Computed values

Compound & Symmetry & System & Theory & Remark & Result & experimental value \\
\hline
K$_2$Au$_2$SnTe$_4$ & C222 & - & HSE06 & - & reflectance at 589 nm 25.21 %; refractive index at 589 nm 2.946; extinction coefficient at 589 nm 0.429; refractive index at 193 nm 1.740; extinction coefficient at 193 nm 1.859 & - \\
Y$_3$Ag$_4$Al$_2$ & C2/m & - & HSE06 & without LO-TO splitting & highest zone-center phonon frequency 284 cm⁻¹ & - \\
MgPb3Se4 & P-43m & - & PET-OMAD-S (machine-learned potential) & doubtful: the cell is unstable against strain in DFT & elastic constant C11 37.87 GPa; elastic constant C12 35.72 GPa; elastic constant C44 -9.13 GPa & - \\
Be$_2$Hg$_3$S$_4$Se & Imm2 & - & MS-PBEl & - & calculated band gap 0.71 eV & - \\
LaScWO6 & P312 & - & GAM & - & volume 14.3 Å³ per atom & - \\
Mn$_3$Si & Pm$\bar{3}$n & - & LAK & doubtful & formation energy -0.04 eV per atom & Mn3Si (Fm-3m): formation enthalpy = -136.8 kJ/mol, or -0.35451 eV/atom \\
Ba$_2$CaTe$_3$ & P$\bar{3}$m1 & - & vdW-DF-cx & - & lowest optical phonon at the zone centre (negative if imaginary) 56.94 cm⁻¹ & - \\
CsNpAgS$_3$ & Cmcm & - & HSE06 & - & largest spin moment on one atom 2.932 μB & - \\
BaSrO2 & P-6m2 & -1% uniaxial strain along [11-20] & rigid-ion Morse (force field) & - & volume 18.8 Å³ per atom & - \\
Li$_2$BeSiTe$_4$ & P1 & - & r²SCAN & - & calculated band gap 0.92 eV & - \\
MgMnO$_3$ & Cmcm & on the lattice of MgVO3 & GGA-PBEsol & - & largest spin moment on one atom 2.523 μB & unstrained MgMnO3 (R-3): ordered moment = 2.527 μB (for Mn, 3 K, powder neutron diffraction) \\
Cs$_6$TaNbSe$_8$ & P$\bar{4}$3m & - & r²SCAN & - & hole mass (harmonic mean over directions) 1.685 m_e; median energy of the optical transitions 5.846 eV & - \\